Within PET-OMat-S (machine-learned potential), pyrite-type FeTe₂ is found to have a volume of 21 Å³ per atom. As measured, FeTe2 (Pnnm) has a volume of 21.44 Å³/atom (diffraction). YScGeSiO₇ (P1) was studied in DFT-PBE, where its volume equals 13 Å³ per atom. ordered Ge₀.₂₅Si₀.₇₅ (Cm) was studied in DFT-PBEsol, where its volume equals 21 Å³ per atom. Within DFT (r2SCAN), Li₂TeO₄ (Cmcm) is found to have a volume of 12 Å³ per atom. As measured, Li2TeO4 (P4122) has a volume of 10.82 Å³/atom (diffraction). Mg6P3As (R-3m) was studied in PET-OMat-S (machine-learned potential), where its volume equals 22 Å³ per atom. Within MS2, cubic antiperovskite Sr₃PbO is found to have a volume of 28 Å³ per atom. In the lab, it shows a volume of 27.32 Å³/atom (diffraction). CaZrNb₂O₈ (C2) was studied in MACE-MPA-0 (machine-learned potential), where its volume equals 12 Å³ per atom. In₅AlAs₅P (Pmm2) was studied in DFT (r2SCAN), where its volume equals 27 Å³ per atom. Zn4Se3S (P-43m) was studied in PBEsol+D3(BJ), where its volume equals 21 Å³ per atom. Within DFT-PBEsol, Ni₂GeO₄ (Fd-3m) is found to have a volume of 10 Å³ per atom. Within MEAM (force field), L12 TiCo₃ (Pm-3m) is found to have a volume of 12 Å³ per atom. Measurements on it find a volume of 11.38 Å³/atom (diffraction). AgCuAl₃ (P3m1) was studied in EAM (force field), where its volume equals 17 Å³ per atom. gamma-CuI was studied in PET-MAD-S 1.6+D3(BJ) (machine-learned potential), where its volume equals 27 Å³ per atom. When CuI (F-43m) is measured, the volume is 27.74 Å³/atom (diffraction). Within PET-OMat-S (machine-learned potential), Fe4Co (R-3m) is found to have a volume of 10 Å³ per atom. Sn₄Si₄C₅Ge₃ (Pm) was studied in DFT-PBEsol, where its volume equals 17 Å³ per atom. ZrO₂ (P4₂/nmc) was studied in DFT-PBEsol, where its volume equals 11 Å³ per atom. When it is measured, the volume is 11.16 Å³/atom (diffraction).